Calculated properties

compound & symmetry & system & theory & remark & result & lab value \\
\hline
Ba$_2$MgIn$_3$ & Cm & under 1 GPa pressure & PBEsol & - & volume 31 Å³/atom & - \\
Mg$_2$AgZn$_2$Hg & C2/m & - & HSE06 & without LO-TO splitting & top optical phonon 245 cm-1 & - \\
Pd$_2$AuCu$_3$ & P4/mmm & - & optPBE-vdW & - & density of states within about 0.2 eV of the Fermi level 0.262 states/eV per atom; elastic constant C11 143.0 GPa; elastic constant C12 143.3 GPa; elastic constant C13 130.8 GPa; elastic constant C33 174.2 GPa; elastic constant C44 81.71 GPa & - \\
RuNbCN & Amm2 & - & PBEsol & without LO-TO splitting & top optical phonon 693 cm-1 & - \\
HfGeS & P4/nmm & - & r2SCAN-L & doubtful: it includes the strain energy of another functional's geometry & energy of formation -1.1 eV/atom & - \\
WIrTiAl & F-43m & - & OFR2 & - & volume 15 Å³/atom & - \\
Nb7V & I4/mmm & - & r²SCAN & - & density of states within about 0.2 eV of the Fermi level 1.505 states/eV per atom & - \\
MgZn$_2$WAs$_4$ & I-42m & - & rev-vdW-DF2 & - & volume 25 Å³/atom & - \\
KTaO3 & Cmmm & - & WC & - & calculated band gap 2.2 eV & KTaO3 (Pm-3m): band gap = 3.55 eV (295 K, spectroscopic ellipsometry) \\
ordered PbGe$_{0.25}$Sn$_{0.75}$ & Cm & - & vdW-DF2 & - & density of states within about 0.2 eV of the Fermi level 0.315 states/eV per atom & - \\
In$_3$B$_2$AsSb$_4$ & R3m & - & r²SCAN & without LO-TO splitting & top optical phonon 578 cm-1 & - \\
ordered Cs$_2$PtSTe$_{0.5}$Se$_{0.5}$ & Cm & under 6 GPa pressure & PET-OMAD-S (machine-learned potential) & - & volume 27 Å³/atom & - \\
cubic pyrochlore calcium pyrotantalate & - & - & HSE06 & - & calculated smallest direct gap 3.789 eV & - \\
Ta5MoSi2 & P-4m2 & - & r²SCAN & - & density 13.55 g/cm³; mean distance to the nearest neighbour 2.600 Å; lattice constant a 5.070 Å; lattice constant c 5.039 Å; mean distance from the Ta site to its 14 nearest neighbours 2.940 Å & - \\
titanium & Pm-3n & - & TM & - & net moment 0.7 μB/atom & - \\
TiMo$_3$Se$_2$Te$_6$ & P3m1 & +1% [1-100] uniaxial strain & r2SCAN+rVV10 & - & mean transverse strain -0.224 % & - \\
MgVO$_3$ & Cmcm & -3% [001] uniaxial strain, lateral dimensions fixed & r²SCAN & without LO-TO splitting & top optical phonon 1012 cm-1 & - \\
IrCu & R-3m & - & PET-OMAD-S (machine-learned potential) & - & volume 13 Å³/atom & - \\
Sn$_2$GeSSe$_5$ & P3m1 & +3.6% [11-20]/[1-100] shear strain & PET-MAD-S 1.6+D3(BJ) (machine-learned potential) & without LO-TO splitting & top optical phonon 331 cm-1 & - \\
magnesium boron nitride & P4/mmm & under 4 GPa pressure & PET-MAD-S 1.6 (machine-learned potential) & - & volume 10 Å³/atom & Mg3BN3 (P63/mmc) at ambient pressure: volume = 12.46 Å³/atom (diffraction) \\
Sb$_2$O$_2$Se & I4/mmm & - & r²SCAN & doubtful: the gap is so narrow that the bands may be inverted & mean electron mass 0.20 m_e & - \\
CuAgSe$_4$O$_{10}$ & P-1 & - & vdW-DF-C09 & - & largest spin moment on one atom 0.000 μB & - \\
ordered W$_{0.75}$Mo$_{0.25}$ & Ama2 & - & PBEsol & - & phonon-limited resistivity at 300 K 15 μΩ cm & - \\
Ta$_4$Pd$_3$Pt$_3$ & Cmmm & - & r²SCAN & - & density 16.96 g/cm³; mean distance to the nearest neighbour 2.771 Å; lattice constant a 4.004 Å; lattice constant b 19.93 Å; lattice constant c 3.998 Å; mean distance from Pd to its 12 nearest neighbours 2.832 Å & - \\
ordered Ta$_{0.5}$Nb$_{0.5}$Ni$_2$Al$_3$ & I4/mmm & - & r²SCAN & - & lowest optical phonon at the zone centre (negative if imaginary) 116.5 cm⁻¹ & - \\
ordered Mg$_{0.2}$Hg$_{0.8}$S$_{0.8}$Se$_{0.2}$ & R3m & - & PBEsol & - & shear modulus (Hill average) 15.46 GPa; Young's modulus (Hill average) 42.56 GPa; elastic constant C11 81.16 GPa; elastic constant C12 51.65 GPa; elastic constant C13 40.96 GPa; elastic constant C33 86.18 GPa & - \\
V$_2$Ni & Fmmm & +2% (010) biaxial strain & HSE06 & - & lowest optical phonon at the zone centre (negative if imaginary) 122.1 cm⁻¹ & - \\
rock-salt indium nitride & - & +1% [111] uniaxial strain, lateral dimensions fixed & PBEsol & - & density of states within about 0.2 eV of the Fermi level 0.031 states/eV per atom; energy relative to the unstrained cell 1.327 meV/atom; uniaxial stress, positive in tension 3.373 GPa & - \\
Na2LiAu3C6 & R32 & - & vdW-DF2 & - & mean electron mass 0.34 m_e & - \\
CdHg3Te4 & R3m & at 0.5 GPa & PET-MAD-S 1.6 (machine-learned potential) & without LO-TO splitting & top optical phonon 149 cm-1 & - \\
RbCdSbF$_6$ & P312 & - & r²SCAN & doubtful: two programs disagree under PBEsol & lattice constant c 5.731 Å & - \\
AuRhTe$_2$ & R-3m & - & r²SCAN & - & energy of formation -0.3 eV/atom & - \\